Simulation summary

ordered Hf₁.₅Zr₀.₅NiGa₃ [No. 160]; DFT (r2SCAN); calculated E_g 0.00 eV
Pb3SeTe2 [P-3m1]; CHGNet 0.3.0 (machine-learned potential); V/N 33.7 A^3/atom
GeO₂ [No. 46], uniaxially strained by -1% along [100]; DFT (r2SCAN); lowest zone-center optical phonon frequency (negative if imaginary) 78.88 cm-1; relative permittivity ε_r (electronic contribution, averaged over directions) 2.295; directionally averaged long-wavelength refractive index 1.515 [expt.: unstrained GeO2 (P42/mnm): electronic permittivity 4.1 (in the basal plane); unstrained GeO2 (quartz, P3121): refractive index 1.735]
ordered CsAsTe₀.₅S₀.₅Se₂ [No. 1]; DFT (r2SCAN); lowest zone-center optical phonon frequency (negative if imaginary) 20.55 cm-1
RuBa₂ [No. 186]; DFT (PBEsol); density of electronic states g(E) within roughly 0.2 eV on either side of the Fermi level 0.943 states/eV per atom
Sn₂Ge₄SiC [No. 42]; rSCAN (remark: doubtful: it includes the strain energy of another functional's geometry); energy of mixing ΔE_mix (reference states: SnGe₂C and SnGe₂Si, both in space group Pmm2) -28.55 meV atom⁻¹
PdGa2 [Fm-3m]; DFT-LDA; K_0 119 GPa
Pt₂FeMn [No. 119]; DFT (r2SCAN); density of electronic states g(E) within roughly 0.2 eV on either side of the Fermi level 0.466 states/eV per atom; average band velocity magnitude at E_F 4.676 10⁵ m/s; spin polarisation in the vicinity of the Fermi level 39.50 %; largest local magnetic moment (spin contribution) 4.029 μ_B
ordered Si₀.₄₃₇₅Ge₀.₅₆₂₅ [No. 156], uniaxially strained by +0.8% along [0001]; HISS; V/N 21.3 A^3/atom
ScLiSSe [No. 9]; DFT-LDA; calculated E_g 2.23 eV
ZrSe₂ [No. 166]; r2SCAN+D3(BJ); unit-cell parameter a 3.789 Å; unit cell dimension c 18.98 Å; crystal density 5.260 g cm⁻³; average nearest-neighbor distance 2.690 Å; d_min(Zr–first shell) 2.690 Å; first-shell Zr bond distance (max.) 2.690 Å [expt.: ZrSe2 (P-3m1): density 5.47 g/cm³]
CdSc2InN [P4/mmm]; DFT-LDA; heat of formation -0.89 eV/atom
ordered Cd₀.₅Zn₀.₅In₂O₄ [No. 160]; DFT (r2SCAN); lowest zone-center optical phonon frequency (negative if imaginary) 80.83 cm-1
AgPdTi₂ [No. 123]; DFT (PBEsol) (remark: without LO-TO splitting); maximum zone-center phonon frequency (no LO-TO splitting) 236 cm-1
AlIn₂NAs₂ [No. 119]; DFT (PBEsol); K_0 79 GPa
ordered Mg₀.₂₅Cd₀.₇₅S₀.₂₅Te₀.₇₅ [No. 156]; PBE0+SOC; calculated E_g 1.98 eV
NiFeTiSi₂ [No. 119]; optPBE-vdW; K_0 168 GPa
MoW₂Ti₂Ta [No. 38]; DFT (PBEsol); intrinsic resistivity at 300 K 20.6 μΩ cm
HgZn2Se3 [Imm2]; DFT (r2SCAN); effective mass of electrons 0.08 m0
HfZrCS [R3m]; DFT (r2SCAN); heat of formation -1.56 eV/atom
AuKF₆ [No. 166]; DFT (r2SCAN) (remark: doubtful: two programs disagree under PBEsol); unit-cell parameter a 7.601 Å; average nearest-neighbor distance at the 12-coordinate K site 2.886 Å [expt.: a = 7.496, c = 7.315 Å (diffraction)]
MgHF [No. 24]; r2SCAN+D3(BJ)-ATM; relative permittivity ε_r (electronic contribution, averaged over directions) 1.604; directionally averaged long-wavelength refractive index 1.266
C6Br4O6Ru2 [C2/m]; r2SCAN+D3(BJ); calculated minimum vertical band gap 2.621 eV
Pt₂PdSrO₆ [No. 65], +3% (100) biaxial strain; PBEsol+DMFT; maximum dynamically screened moment of a d shell in the paramagnetic state 0.023 μ_B; maximum instantaneous local moment of a d shell 0.852 μ_B